[GW (G0W0@r²SCAN)] HgCd4Te5 (R3m, no. 160): computed bandgap energy = 1.11 eV; vs measured: HgCd4Te5 (alloy, F-43m): band gap = 1.05 eV (300 K, optical transmission)
[HSE06] Zn3ScGaO6 (R3m, no. 160): computed bandgap energy = 3.41 eV
[HSE06] Ca2InBiAs (P21/m, no. 11): computed bandgap energy = 0.00 eV
[HSE06] samarium hydroxide sulfate (P21/c, no. 14) (remark: 4f levels left out): computed bandgap energy = 7.52 eV
[HSE06] K4Y3UTe8 (R-3m, no. 166): computed bandgap energy = 1.32 eV
[HSE06] TiPN3 (C2/c, no. 15): computed bandgap energy = 1.66 eV
[HSE06] ScAuSi (P21/m, no. 11): computed bandgap energy = 0.00 eV
[HSE06] lanthanum heptatantalate (P-6c2, no. 188): computed bandgap energy = 4.72 eV
[HSE06] Rb2MgTiS4 (I-4, no. 82): computed bandgap energy = 3.47 eV
[GW (G0W0@r²SCAN)] zinc sulfide (P3m1, no. 156): computed bandgap energy = 3.68 eV; vs measured: ZnS (cubic, F-43m): band gap = 3.68 eV (298 K)
[r²SCAN] Pt3CuGa (C2/c, no. 15): computed bandgap energy = 0.00 eV
[HSE06] U2SnS6 (C2/m, no. 12): computed bandgap energy = 1.52 eV